crystal, space group, measured, method, remark, Pugh's ratio B/G, longitudinal acoustic velocity [km s⁻¹], transverse elastic wave velocity v_t [km s⁻¹], mean sound velocity v_m [km s⁻¹], T_D [K], amorphous limit of the lattice thermal conductivity [W/(m K)]
kesterite Cu2ZnGeS4, I-4, "Cu2ZnGeS4 (I-42m): Debye temperature 340 K (polycrystal, from elastic constants, from ultrasonic pulse-echo speeds of sound)", r2SCAN meta-GGA, -, 2.21, 5.50, 2.92, 3.26, 367, 0.90
C6H4N2O7U, C2, -, r2SCAN+rVV10, -, 1.99, 3.28, 1.80, 2.01, 257, 0.71
La15Y4Sc, P4/mmm, -, r2SCAN meta-GGA, "metallic, and in good metals electrons carry most of the heat", 1.32, 3.04, 1.86, 2.06, 184, 0.34
Hf2Pt2GaSb, I-42d, -, r2SCAN meta-GGA, -, 2.27, 4.37, 2.30, 2.57, 280, 0.67
SrNiCuGe, R3m, -, r2SCAN meta-GGA, "metallic, and in good metals electrons carry most of the heat", 2.23, 4.42, 2.34, 2.62, 289, 0.70
BaAlSn, P63/mmc, -, r2SCAN meta-GGA, "metallic, and in good metals electrons carry most of the heat", 1.34, 4.08, 2.50, 2.76, 257, 0.49
SrBi2O4, C2/m, -, r2SCAN+rVV10, -, 1.49, 2.79, 1.66, 1.84, 210, 0.50
Ba5Ge2As, I4/mcm, -, r2SCAN meta-GGA, -, 1.70, 3.17, 1.82, 2.02, 180, 0.34
NiGa5, I4/mcm, -, r2SCAN meta-GGA, "metallic, and in good metals electrons carry most of the heat", 1.74, 4.75, 2.71, 3.01, 358, 0.90
AgIr2F11, I4/mcm, -, r2SCAN meta-GGA, -, 3.09, 2.91, 1.39, 1.56, 188, 0.52
CaNi4P2, P42/mnm, -, r2SCAN meta-GGA, "metallic, and in good metals electrons carry most of the heat", 2.00, 6.58, 3.60, 4.02, 512, 1.4
Tl2Cu2Hf3Se8, C2/m, -, r2SCAN+rVV10, -, 1.59, 3.02, 1.77, 1.96, 202, 0.44
ZnPdTeO6, P-31c, -, r2SCAN meta-GGA, -, 2.34, 5.96, 3.11, 3.48, 463, 1.4
Na2CoS2, Ibam, -, r2SCAN meta-GGA, -, 2.29, 4.61, 2.42, 2.71, 296, 0.71
BaMo(BO3)2, P-1, -, r2SCAN+U, -, 2.81, 5.75, 2.82, 3.17, 405, 1.2
ilmenite-type LiAsO3, R-3, -, r2SCAN meta-GGA, -, 1.97, 6.22, 3.42, 3.82, 537, 1.6
BaCa2In6O12, P-6, -, r2SCAN meta-GGA, -, 2.24, 6.01, 3.18, 3.56, 448, 1.2
Sr2Ni2Ge2N, C2/m, -, r2SCAN meta-GGA, "metallic, and in good metals electrons carry most of the heat", 2.29, 4.20, 2.21, 2.47, 274, 0.67
HoRh3C, Pm-3m, -, r2SCAN meta-GGA, "metallic, and in good metals electrons carry most of the heat", 2.57, 5.39, 2.73, 3.06, 377, 1.0
HfNb2P, Cmcm, -, r2SCAN meta-GGA, "metallic, and in good metals electrons carry most of the heat", 1.84, 5.74, 3.22, 3.59, 412, 1.0
Ba3FeO5, Pnma, -, r2SCAN+U, -, 2.26, 4.27, 2.25, 2.52, 288, 0.72
Ca2CrTaO6, P21/m, -, r2SCAN+U, -, 1.72, 7.39, 4.22, 4.69, 618, 1.7
AgRuF7, P21/c, -, r2SCAN meta-GGA, -, 2.73, 2.40, 1.19, 1.34, 164, 0.45
BaAuAl3, Cmcm, -, r2SCAN meta-GGA, "metallic, and in good metals electrons carry most of the heat", 1.81, 4.34, 2.45, 2.72, 286, 0.64